First-principles data

Calculations on beryl (Be3Al2Si6O18) with r2SCAN yield a calculated E_gap of 6.14 eV. In experiments on it, the band gap is 8.9 eV (single crystal, 300 K, estimate from VUV reflection and luminescence excitation spectra).
With r2SCAN+rVV10, we obtain for cubic Rb2SnI6 an elastic shear modulus of 7 GPa and an E-modulus of 18 GPa.
With r2SCAN, we obtain for the (110) face of thorium aluminum carbide Th3AlC3 [No. 123] a surface formation energy of 1.06 J/m2.
Calculations on InSb2Se3 [No. 164] with r2SCAN+rVV10 yield a net spin moment of 0.00 μB/atom.